According to rev-vdW-DF2, hexagonal SnCdSeTe in #187 has a calculated electronic band gap of 0.00 eV.
According to GGA-PBE, orthorhombic ordered Mg0.5Zn0.5O in #31 (ε_[010] = +3%, uniaxial) has a maximum distance from O to its first-shell neighbors of 2.059 Å and an average lateral strain of -1.097 %.
According to HSE06@PBE, trigonal S in #152 has a calculated direct gap Eg,dir of 3.674 eV.
At the optB88-vdW level, trigonal SnHfS2Te2 in #156 (+1% equibiaxial strain in (0001)) shows a mean density of states in a window of roughly ±0.2 eV centred on EF of 0.255 states/eV per atom.
According to LDA, RuCo2Cu in Cm has a magnetization M of 0.73 μB/atom.
At the PET-OMAD-S (machine-learned potential) level, HfMoCN in P3m1 shows a bulk modulus K of 276 GPa.
In the lab, unstrained SiC (3C (zinc blende), F-43m) shows a highest zone-centre phonon of 797.5 cm⁻¹ (292 K, FTIR reflectance). At the GGA-PBEsol level, 4H-SiC in #186 (ε_[1-100] = +0.8%, uniaxial) (remark: without LO-TO splitting) shows a top zone-centre optical mode of 905 cm^-1.
According to PET-OMat-S (machine-learned potential), Mn2PCl in P3m1 (remark: not the ground state; doubtful: it relaxed to a cell whose proportions differ from the given one's by over 8%; without LO-TO splitting) has a top zone-centre optical mode of 367 cm^-1.
At the r²SCAN level, TiWN in Cm (-0.75% biaxial strain in the (001) plane) shows an a-axis length of 5.083 Å, a lattice parameter b of 8.821 Å, a c-axis length of 4.810 Å, a density ρ of 11.35 g/cm³, an avg. NN distance rNN of 2.071 Å and a minimum distance from Ti to its nearest neighbors of 2.044 Å.
At the GGA-PBEsol level, tetragonal ZrSi3O8 in #115 (+1.5% equibiaxial strain in (001)) shows an effective mass of electrons of 0.70 mₑ.
According to PET-OMAD-S (machine-learned potential), Ti4ZnSnN2 in P-6m2 (-1% biaxial strain in the (0001) plane) has an elastic strain energy of 2.492 meV atom⁻¹ and an average of the two in-plane principal stresses (tension taken as positive) of -3.131 GPa.
According to PBE+D3(BJ), Bi3Te2Se in P3m1 (+1% biaxial strain in the (0001) plane) has an out-of-plane strain normal to (0001) of -1.111 %.